DFT results

Mo2CrB2 (space group P4/mbm) by DFT (r2SCAN) => largest atomic moment 1.27 μB, magnetisation 0.00 T, size of the spin polarisation at Fermi level 0.00 %, lead of parallel spins over the best other order -25 meV per magnetic atom
BaSrTiF6 (space group P4/nmm) by r2SCAN+U => density 4.33 g/cm³, energy above competing phases 163 meV/atom
spinel Mn ferrite by r2SCAN+U => volume 11.1 Å³ per atom; vs experiment: volume 10.96 Å³/atom (diffraction)
SrLa3SbSe4 (space group Cm) by DFT (r2SCAN) => magnetic moment 0.00 μB per atom
CoNiIr3In2 (space group P1) by DFT (r2SCAN) => density 13.30 g/cm³, energy above competing phases 49 meV/atom, cohesive energy 5.16 eV/atom, states at Fermi level 0.71 per eV per atom
BiTa2S7 (space group I4/mcm) by r2SCAN+rVV10 => volume 18.3 Å³ per atom
Ti5Nb2Mn9Zn2 (space group C2) by DFT (r2SCAN) (remark: the magnetic order is undecided) => magnetic moment 0.00 μB per atom
KNa2LiGe2Si2(0 1 1) (space group Pnma) by DFT (r2SCAN) => surface energy 0.39 J/m²